Relaxed structures from a DFT study of CdTe (F-43m) with In on 1.56% of the Cd sites (2.3×10²⁰ cm⁻³); periodic array of neutral dopants, at the undoped r2SCAN+rVV10 lattice

They can include metastable forms, forms that only their symmetry keeps from distorting, and reference structures, such as a clean host or a free molecule. Many lattices were held, and may come from another functional.

A doped cell (63 Cd, 1 In and 64 Te atoms), relaxed in r2SCAN on the undoped crystal's lattice:
128
Lattice="0 13.0339 13.0339 13.0339 0 13.0339 13.0339 13.0339 0" pbc="T T T"
In 0 0 0
Te 4.895 4.895 1.638
Te 8.138 8.138 1.638
Te 1.662 1.662 1.662
Te 11.372 11.372 1.662
Te 4.895 1.638 4.895
Te 1.638 4.895 4.895
Te 8.146 4.888 4.888
Te 4.888 8.146 4.888
Te 11.396 8.138 4.895
Te 8.138 11.396 4.895
Te 14.663 11.405 4.893
Te 11.405 14.663 4.893
Cd 6.517 6.517 6.517
Cd 9.776 9.776 6.524
Cd 16.295 9.773 6.521
Cd 13.034 13.034 6.525
Cd 9.773 16.295 6.521
Cd 16.292 16.292 6.524
Te 8.138 1.638 8.138
Te 4.888 4.888 8.146
Te 11.396 4.895 8.138
Te 1.638 8.138 8.138
Te 8.146 8.146 8.146
Te 14.663 8.147 8.147
Te 4.895 11.396 8.138
Te 11.405 11.405 8.149
Te 17.92 11.405 8.147
Te 8.147 14.663 8.147
Te 14.663 14.663 8.149
Te 11.405 17.92 8.147
Cd 9.776 6.524 9.776
Cd 16.295 6.521 9.773
Cd 6.524 9.776 9.776
Cd 13.036 9.777 9.777
Cd 19.546 9.773 9.773
Cd 9.777 13.036 9.777
Cd 16.291 13.032 9.777
Cd 6.521 16.295 9.773
Cd 13.032 16.291 9.777
Cd 19.544 16.292 9.776
Cd 9.773 19.546 9.773
Cd 16.292 19.544 9.776
Te 11.372 1.662 11.372
Te 8.138 4.895 11.396
Te 14.663 4.893 11.405
Te 4.895 8.138 11.396
Te 11.405 8.149 11.405
Te 17.92 8.147 11.405
Te 1.662 11.372 11.372
Te 8.149 11.405 11.405
Te 14.662 11.406 11.406
Te 21.175 11.405 11.405
Te 4.893 14.663 11.405
Te 11.406 14.662 11.406
Te 17.919 14.663 11.405
Te 8.147 17.92 11.405
Te 14.663 17.919 11.405
Te 11.405 21.175 11.405
Cd 13.034 6.525 13.034
Cd 9.777 9.777 13.036
Cd 16.291 9.777 13.032
Cd 6.525 13.034 13.034
Cd 13.034 13.034 13.034
Cd 19.543 13.034 13.034
Cd 9.777 16.291 13.032
Cd 16.291 16.291 13.036
Cd 22.784 16.318 13.049
Cd 13.034 19.543 13.034
Cd 19.551 19.551 13.039
Cd 16.318 22.784 13.049
Te 11.405 4.893 14.663
Te 8.147 8.147 14.663
Te 14.663 8.149 14.663
Te 4.893 11.405 14.663
Te 11.406 11.406 14.662
Te 17.919 11.405 14.663
Te 8.149 14.663 14.663
Te 14.662 14.662 14.662
Te 21.175 14.663 14.663
Te 11.405 17.919 14.663
Te 17.92 17.92 14.663
Te 14.663 21.175 14.663
Cd 9.773 6.521 16.295
Cd 16.292 6.524 16.292
Cd 6.521 9.773 16.295
Cd 13.032 9.777 16.291
Cd 19.544 9.776 16.292
Cd 9.777 13.032 16.291
Cd 16.291 13.036 16.291
Cd 22.784 13.049 16.318
Cd 6.524 16.292 16.292
Cd 13.036 16.291 16.291
Cd 19.546 16.295 16.295
Cd 26.052 16.318 16.318
Cd 9.776 19.544 16.292
Cd 16.295 19.546 16.295
Cd 13.049 22.784 16.318
Cd 16.318 26.052 16.318
Te 11.405 8.147 17.92
Te 8.147 11.405 17.92
Te 14.663 11.405 17.919
Te 11.405 14.663 17.919
Te 17.92 14.663 17.92
Te 14.663 17.92 17.92
Te 21.18 17.921 17.921
Te 17.921 21.18 17.921
Cd 9.773 9.773 19.546
Cd 16.292 9.776 19.544
Cd 13.034 13.034 19.543
Cd 9.776 16.292 19.544
Cd 16.295 16.295 19.546
Cd 19.551 13.039 19.551
Cd 13.039 19.551 19.551
Cd 19.551 19.551 19.551
Cd 26.063 19.551 19.551
Cd 19.551 26.063 19.551
Te 11.405 11.405 21.175
Te 14.663 14.663 21.175
Te 17.921 17.921 21.18
Te 21.18 21.18 21.18
Cd 16.318 13.049 22.784
Cd 13.049 16.318 22.784
Cd 26.052 22.784 22.784
Cd 22.784 26.052 22.784
Cd 16.318 16.318 26.052
Cd 19.551 19.551 26.063
Cd 22.784 22.784 26.052
